Calculated properties

## ScGaSi2 (space group P-3m1, trigonal)
DFT (r2SCAN) results
theoretical density: 4.001 g cm⁻³
mean nearest-neighbour (NN) spacing: 2.526 Å
lattice constant a: 4.123 Å
c: 9.636 Å
average of the 4 shortest interatomic distances from the Ga site: 2.443 Å

## Hg6STe5 (space group P3m1, trigonal)
rSCAN results
reflectance R at λ = 589 nm: 33.37 %
n at 589 nm: 3.489
extinction coefficient k at 589 nm: 0.890
n at 193 nm: 1.501
extinction coefficient k at 193 nm: 1.954

## CaAuBi (space group P63/mmc), at 8 GPa
DFT (r2SCAN) results
lattice constant a: 4.694 Å
c: 7.462 Å
theoretical density: 10.40 g cm⁻³
mean nearest-neighbour (NN) spacing: 2.904 Å
minimum first-shell coordination distance d_min of Ca: 3.290 Å
distance from calcium to the furthest atom in its first coordination sphere: 3.290 Å

## ordered Ge2.5Si2.5C (space group Cm, monoclinic), ε_[010] = +2.4%, uniaxial
DFT (r2SCAN) results
average DOS within approximately ±0.4 eV of the Fermi level: 0.102 states/eV per atom
ΔE vs. the undeformed cell: 4.621 meV atom⁻¹
applied uniaxial stress (σ > 0 for tension): 3.576 GPa

## cubic potassium hexabromotellurate, -3% strain along [001], no Poisson relaxation
hybrid DFT (HSE06) results
calculated energy band gap: 2.46 eV
experimental value: unstrained K2TeBr6 (P21/c): optical gap = 2.17 eV (optical)

## Ag3I2ClBr6 (space group C2/m, monoclinic)
DFT-PBEsol results
atomic volume: 29.0 Å3/atom

## Sc4C2SbAs (space group P-6m2), +0.5% biaxial strain in the (11-20) plane
DFT-PBEsol results
average DOS within approximately ±0.2 eV of the Fermi level: 0.293 states/eV per atom
ΔE vs. the undeformed cell: 0.488 meV atom⁻¹
mean in-plane stress σ∥ (positive = tensile): 1.031 GPa

## Zr6RuRh (space group I4/mmm, tetragonal)
OFR2 results
remark: doubtful: it includes the strain energy of another functional's geometry
ΔHf: -0.35 eV atom⁻¹

## CS2 (space group Cmce), at 4 GPa
HSE06+BSE results
Eb (lowest direct exciton): 0.782 eV

## InGa6P3As4 (space group R3m, rhombohedral)
BEEF-vdW results
calculated minimum direct band gap: 0.657 eV

## LiNbO3-type ZnSnO3 (space group R3c), +0.75% biaxial strain in the (11-20) plane
PBE0 results
calculated minimum direct band gap: 3.752 eV
experimental value: unstrained ZnSnO3 (R3c): band gap = 3.4 eV

## BAl3P3As (space group P3m1, trigonal)
PBEsol+D3(BJ) results
atomic volume: 18.4 Å3/atom

## Ba2Sr4N3H3 (space group C2/m, monoclinic), +1.5% (010) biaxial strain
vdW-DF2 results
remark: doubtful
hole conductivity effective mass (directional harmonic mean): 3.319 m_0

## La5Zn2Sn (space group I4/mcm, tetragonal)
AM05 results
average DOS within approximately ±0.4 eV of the Fermi level: 1.280 states/eV per atom

## LuSbO3 (space group R3m, rhombohedral)
hybrid DFT (HSE06) results
theoretical density: 6.728 g cm⁻³
mean nearest-neighbour (NN) spacing: 2.014 Å
lattice constant a: 6.105 Å
c: 7.908 Å
average of the 6 shortest interatomic distances from the Sb site: 2.613 Å

## V2Cu (space group Fmmm, orthorhombic)
WC results
lowest zone-center optical phonon frequency (negative if imaginary): 120.7 cm-1